Simulation summary

HSE06@PBE run on Ag2O, slab model of the (111) surface, thickness of about 8 Å, with substitution of the outermost O by S finished: E_vac − E_CBM = 4.2 eV
DFT (LDA) run on orthorhombic ordered NiGe0.5Si0.5(010) surface (Pmc2_1), 16.8 Å thick film finished: surface energy per unit area = 2.4 J/m2
DFT-PBEsol run on trigonal CuSi2P3 (P3m1), phosphorus-site germanium (next to 4 Si), 1 out of 12 finished: near-Fermi-level density of states (DOS, window half-width ≈ 0.4 eV) = 0.322 states/eV per atom
DFT-PBEsol run on fcc Ca(110) surface (Fm-3m), 17.4 Å thick film finished: near-Fermi-level density of states (DOS, window half-width ≈ 0.2 eV) = 1.347 states/eV per atom
DFT-PBEsol run on A15 Nb3Rh, neutral niobium vacancy, periodic cell with 32 atoms finished: average displacement of first-nearest-neighbor atoms away from the defect site = -0.027 angstrom, largest atomic shift in the host crystal = 0.168 angstrom
DFT-PBEsol run on tetragonal ordered Ge0.5Si2.5N4 (I-4), nitrogen-site carbon (next to 1 Ge and 2 Si), 1 out of 16 (remark: doubtful: it includes the strain energy of another functional's geometry) finished: ΔE_sub = 3.2 eV
DFT (r2SCAN) run on 2H-SiC (P63mc) finished: cell volume per atom = 10 A^3/atom; vs expt.: volume 10.34 Å³/atom (diffraction)
AM05 run on orthorhombic MgZnSiO4 (Imma), magnesium-site gold, 1 out of 4 (remark: doubtful: the moment doesn't fit the electron count, so bands are partly filled on this k-mesh) finished: net spin magnetic moment per cell = 0.501 μB, highest spin moment of any atom = 0.197 μB
DFT-PBE run on orthorhombic NbWMo(001) surface (Cmcm), 9.1 Å thick film finished: work function φ = 4.5 eV
DFT-PBEsol run on AgInTe2 (I-42d) finished: calculated bandgap energy = 0.0 eV; vs expt.: band gap 0.96 eV (chalcopyrite)
rev-vdW-DF2 run on alpha-SnSe (Pnma), sheet, 1 layer finished: ΔHf = -0.3 eV/atom
hybrid DFT (HSE06) run on trigonal ordered Al0.5In0.5CuO2(11-20) surface (P-3m1), 6.2 Å thick film finished: E_vac − E_CBM = 3.8 eV